{"compound": "CrFe4B2Si", "space_group": "I4/mcm", "method": "PBE", "net magnetization [μ_B/atom]": 0.77}
{"compound": "VSnS4", "space_group": "P3m1", "system": "-2.25% biaxial strain parallel to (0001), zero out-of-plane strain", "method": "LDA+U", "net magnetization [μ_B/atom]": 0.17}
{"compound": "marcasite chromium diantimonide", "method": "vdW-DF-C09", "remark": "not the ground state", "net magnetization [μ_B/atom]": 0.67, "observed": "CrSb2 (I4/mcm): saturation moment per atom = 0.4 μB (saturation moment)"}
{"compound": "MgNiFe4O8", "space_group": "R3m", "system": "(0001) plane strained biaxially by -0.8%", "method": "PBEsol", "remark": "not the ground state; doubtful: a reported test of magnetic order or of stability may not show what is said of it", "net magnetization [μ_B/atom]": 0.68, "observed": "MgNiFe4O8 (alloy, Fd-3m): saturation moment per atom = 0.2132 μB (nanostructure, 5 K, SQUID saturation magnetization)"}
{"compound": "Ti3NbO8", "space_group": "P-4m2", "method": "PBEsol", "net magnetization [μ_B/atom]": 0.07}
{"compound": "Gd3Ag2P4", "space_group": "Pnnm", "method": "PBE+U", "net magnetization [μ_B/atom]": 2.35}
{"compound": "Sr2Ca2Mn2O7", "space_group": "P21/c", "method": "PBE+U", "net magnetization [μ_B/atom]": 0.61}
{"compound": "TiIn", "space_group": "Pm-3m", "method": "PBEsol", "remark": "doubtful", "net magnetization [μ_B/atom]": 0.22}